## Hf2CrO6 (P-1)
r2SCAN+U results
bulk modulus: 232 GPa

## AlZn5Ni6 (P2/m)
DFT-r2SCAN results
calculated band gap: 0.0 eV

## (107) Pt4Fe5 surface (I4/mmm)
DFT-r2SCAN results
vacuum work function: 4.8 eV

## spinel Ga2ZnO4
DFT-r2SCAN results
hole polaron level above the VBM: 0.94 eV
self-trapping energy for holes: 0.20 eV

## Ba2Ca2Bi3 (C2/m)
r2SCAN+rVV10 results
Wulff shape elongation: 1.07
Wulff shape flatness: 1.03
largest {hkl} Wulff area fraction: 31 %
weighted surface energy of the Wulff shape: 0.548 J m⁻²
formation energy ΔE_f for a 5 nm crystallite: -0.914 eV per atom
sphericity of the equilibrium crystal shape: 0.91

## Ta7Ba8O24 (P-3m1)
DFT-r2SCAN results
bulk modulus: 147 GPa

## MnMgB2O5 (P-1)
r2SCAN+U results
formation energy per atom: -2.7 eV per atom

## (20-21) Rh3Ni2La surface (P6/mmm), NM calculation
DFT-r2SCAN results
E_surf: 1.9 J m⁻²

## Ta16Ba7NaO48 (P-31m)
r2SCANh results
formation energy per atom: -3.2 eV per atom

## (510) Zr3P surface (P42/n)
DFT-r2SCAN results
vacuum work function: 3.4 eV

## Tm3Ru2Ga9 (Immm), neutral Tm vacancy, Tm-rich
DFT-r2SCAN results
defect formation energy: 3.7 eV

## SrCaO4 (P4/mmm)
DD-r2SCANH with spin-orbit coupling results
calculated band gap: 6.5 eV

## ZnCd7Te8 (F-43m), arsenic substituting for tellurium (AsTe)
the study of a defect (r2SCAN+rVV10, against HSE06's band edges) results
E_f(defect) at E_F = (E_V + E_C)/2 for the most favorable chemical potentials: 0.47 eV
formation energy of the defect on its preferred site (Fermi level at midgap, most favourable chemical potentials): 0.42 eV

## Co2FeMn (P4/mmm)
OFR2 results
net spin moment: 2.2 μ_B/atom

## (510) Ti5O2 surface (C2/c)
DFT-r2SCAN results
E_surf: 2.0 J m⁻²

## GeAs (C2/m)
HSE06+D3 results
calculated direct band gap: 0.73 eV
calculated band gap in the presence of spin-orbit coupling: 0.72 eV
mass per unit volume: 5.62 g/cm3
ΔE vs. competing phases: -14 meV per atom
measured: band gap = 0.8 eV (monoclinic layered, single crystal, 77 K, scanning tunnelling spectroscopy), density = 5.37 g/cm³ (SiAs type, directly measured density)